PBEsol predicts that the Pt-Ni-Ga compound PtNi2Ga (P4/mmm) has a formation energy per atom of -0.40 eV per atom.
PBEsol predicts that Mn6InGaC2 (Fm-3m) (+2% uniaxial strain along [001], other dimensions held) has a D(E) averaged from about 0.2 eV below to about 0.2 eV above EF of 0.834 states/eV per atom, a spin polarisation of the electronic states near the Fermi level of -39.39 %, a maximum site-projected spin moment of 1.363 Bohr magnetons, a strain energy of 5.963 meV atom⁻¹ and a uniaxial normal stress (compression negative) of 8.179 GPa.
MACE-MPA-0 (machine-learned potential) gives Hg4CdSe2Te3 (R3m) a bulk modulus B of 37 GPa.
LDA predicts that Mo3CP2 (R32) has a formation energy per atom of -0.42 eV per atom.
LDA gives SbNTe (P2_1/c) (+2% biaxial strain in the (001) plane) a calculated min. direct gap of 0.861 eV.
HSEsol gives Sc2MgSi2 (P4/mbm) a calculated band gap of 0.00 eV.
BEEF-vdW predicts that the Fe-Ir compound FeIr7 (Fm-3m) (remark: not the ground state) has a maximum site-projected spin moment of 3.132 Bohr magnetons, a Poisson's ratio (Hill) of 0.238, a polycrystalline longitudinal elastic wave velocity vl of 5.199 km/s, a transverse wave speed cT in a polycrystalline solid of 3.047 km/s and a θD from elastic constants of 413.0 K.
HSE06 gives Ba2AuP (R-3m) a me* of 0.34 m_0.
optB88-vdW predicts that CaBi2ZrO6 (calcium bismuth zirconium oxide) (R-3) has a volume per atom of 15.3 Å^3/atom.
MS-PBEl gives the Nb-Mo-Ag-Al compound NbMoAg2Al4 (P-4m2) a D(E) averaged from about 0.2 eV below to about 0.2 eV above EF of 0.583 states/eV per atom.
MACE-MPA-0+D3(BJ) (machine-learned potential) gives copper(I) dicyanamide (CuC2N3) (Cmcm) (remark: doubtful: it relaxed to a cell whose proportions differ from the given one's by over 8%) a volume per atom of 12.8 Å^3/atom.
r2SCAN gives lead metatantalate (PbTa2O6) (P4/mmm) (+2.25% uniaxial strain along [001], other dimensions held) a direction-averaged optical dielectric constant of 5.518, a zero-frequency electronic refractive index (directional average) of 2.349 and a Δn (ne − no) of -0.076.
PET-OMat-S (machine-learned potential) predicts that the Ta-W-Al compound Ta2W2Al (I4/mmm) has a frequency of the lowest Γ-point optical mode (negative values denote imaginary frequencies) of 95.65 cm-1.
PBEsol gives SnZn2Se3S (Cm) a polycrystalline longitudinal elastic wave velocity vl of 3.588 km/s, a transverse wave speed cT in a polycrystalline solid of 2.069 km/s and a θD from elastic constants of 236.6 K.
LDA gives CsPbSb (P63mc) a θD from elastic constants of 140.2 K.
PBEsol gives Cd4SSe2Te (R3m) a D(E) averaged from about 0.2 eV below to about 0.2 eV above EF of 0.186 states/eV per atom.
r2SCAN gives Zn4Cd2S3Se3 (P3m1) a volume per atom of 23.0 Å^3/atom.
Experimentally, unstrained Li (Im-3m) has a volume of 21.63 Å³/atom (293 K, diffraction). PBEsol gives bcc lithium (-1.2% uniaxial strain along [001]) a volume per atom of 20.3 Å^3/atom.
PET-OMat-S (machine-learned potential) gives the Hf-Zr-Mn compound HfZrMn4 (F-43m) a formation energy per atom of -0.27 eV per atom.
PBEsol gives SnSiO4 (I-4) (at 10 GPa) a volume per atom of 12.0 Å^3/atom.
PBEsol gives RbBiIn2Cl6 (rubidium bismuth indium chloride) (R3) (remark: without LO-TO splitting) a highest optical phonon frequency at Γ of 242 cm-1.
PBEsol predicts that BaGa3Al (I4mm) has a formation energy per atom of -0.43 eV per atom.
Experimentally, unstrained ScVO4 (I41/amd) has a volume of 11.79 Å³/atom (296 K, diffraction). r2SCAN+D3(BJ) gives scheelite scandium vanadate (+0.75% biaxial strain in the (001) plane) a volume per atom of 10.4 Å^3/atom.
PBEsol gives Ga4GeSb2Se (I-42m) a frequency of the lowest Γ-point optical mode (negative values denote imaginary frequencies) of 54.62 cm-1.
PET-OMat-S+D3(BJ) (machine-learned potential) gives Al7As4Sb3 (R3m) an isotropic shear modulus μ (Hill approximation) of 32.80 GPa, a Hill-averaged Young's modulus of 83.82 GPa, a C11 of 110.7 GPa, a C12 of 40.28 GPa, a C13 of 34.76 GPa and a C33 of 125.1 GPa.
r2SCAN predicts that AlIn4Sb2P3 (Cm) has a D_calc of 4.879 g/cm3, an average nearest-neighbor distance ⟨dNN⟩ of 2.545 Å, an a of 22.20 Å, a b lattice parameter of 4.311 Å, a unit-cell edge length c of 6.080 Å and a ∠(a, c) of the conventional cell of 105.7 deg.
PET-OMAD-S (machine-learned potential) predicts that LuCuGe (P63mc) (remark: without LO-TO splitting) has a highest optical phonon frequency at Γ of 214 cm-1.
BEEF-vdW gives NaBrF2 (P6_3/mmc) (remark: doubtful: the cell is unstable against strain in DFT) a C11 of 35.60 GPa, a C12 of 12.04 GPa, a C13 of 19.61 GPa, a C33 of 75.10 GPa and a C44 of -3.53 GPa.
TASK predicts that Zn2CdSeTe2 (P3m1) has a me* of 0.16 m_0.
PET-OMat-S (machine-learned potential) gives the Zr-Ti-Au compound Zr2TiAu (P4/mmm) (+0.8% biaxial strain in the (100) plane) a volume per atom of 20.3 Å^3/atom.
As measured, ZnGeP2 (I-42d) has a volume of 20.05 Å³/atom (diffraction). PBEsol predicts that chalcopyrite-type zinc germanium phosphide has a volume per atom of 19.7 Å^3/atom.
r2SCAN gives Bi3Pd2Fe2Zr4Sb (C2) (on the lattice of Zr4Fe2Ni2Bi3Sb) (remark: without LO-TO splitting) a highest optical phonon frequency at Γ of 263 cm-1.